Computed values

PbCdSTe [P4/mmm] | DFT-PBEsol | volume per atom 26.8 A^3/atom
BaSr2Ti3O9 [P4/mmm], +1.6% biaxial strain in the (001) plane | rigid-ion Morse (force field) | volume per atom 12.5 A^3/atom
ordered Mg0.5Zn0.5O [P3m1], +2.4% biaxial strain in the (0001) plane | PBE+D3(BJ) | volume per atom 12.2 A^3/atom
AsTe [Fm-3m] | PBE+D3 | volume per atom 25.9 A^3/atom
Fe7Co [P2/m] | MEAM (force field) | volume per atom 11.7 A^3/atom
cubic CoSe2 [Pa-3], +1% uniaxial strain along [111] | DFT-PBE | volume per atom 16.9 A^3/atom [experiment: unstrained CoSe2 (Pa-3): volume 16.76 Å³/atom (diffraction)]
ordered BaZr0.5Ti0.5O3 [P4/mmm], -1% uniaxial strain along [110] | DFT (LDA) | volume per atom 13.2 A^3/atom
ordered AlP0.75As0.25 [Cm], +1.2% biaxial strain in the (001) plane | MACE-MPA-0 (machine-learned potential) | volume per atom 21.5 A^3/atom
CsTlF2 [P4/mmm] | DFT-PBE | volume per atom 25.8 A^3/atom
Rb3GaO3 [C2/m] | DFT-PBE | volume per atom 21.1 A^3/atom
MnCuCd2 [P4/mmm] | DFT-PBE | volume per atom 17.2 A^3/atom
MoNiP2 [P-3m1], +0.8% biaxial strain in the (0001) plane | MACE-MPA-0 (machine-learned potential) | volume per atom 13.5 A^3/atom
fcc elemental silver, +3.6% uniaxial strain along [110] | DFT-PBE | volume per atom 18.0 A^3/atom [experiment: unstrained Ag (Fm-3m): volume 17.05 Å³/atom (293 K, diffraction)]
SnZn5S6 [P3m1] | revPBE | volume per atom 22.6 A^3/atom
SnHfO3 [Pm-3m] | MACE-MPA-0 (machine-learned potential) | volume per atom 14.2 A^3/atom
ordered PbS0.5Se0.5 [P4/mmm], at 4 GPa | DFT (LDA) | volume per atom 24.4 A^3/atom
ordered In0.25Ga0.75Te0.5Se0.5 [P3m1], +2% biaxial strain in the (0001) plane | PBE+D3(BJ) | volume per atom 29.0 A^3/atom
MnFeNi2P2 [Pmn21], -1% biaxial strain in the (001) plane | PET-OMat-S (machine-learned potential) | volume per atom 11.0 A^3/atom
HfNbN2 [Cm], -1% biaxial strain in the (001) plane | DFT-PBEsol | volume per atom 10.8 A^3/atom
ordered PbS0.5Te0.5 [P4/nmm], at 3 GPa | DFT-r2SCAN | volume per atom 29.3 A^3/atom
ZnS [P63mc], +0.8% biaxial strain in the (0001) plane | DFT-PBEsol | volume per atom 19.4 A^3/atom [experiment: unstrained ZnS (10-layer polytype, P63mc): volume 19.76 Å³/atom (diffraction)]
rhombohedral indium sesquioxide | PET-OMat-S+D3(BJ) (machine-learned potential) | volume per atom 13.0 A^3/atom [experiment: volume 12.61 Å³/atom (diffraction)]
Zn6SSe2Te3 [P3m1] | DFT-PBEsol | volume per atom 24.5 A^3/atom
Sn4C3Ge [P3m1] | optB88-vdW | volume per atom 20.0 A^3/atom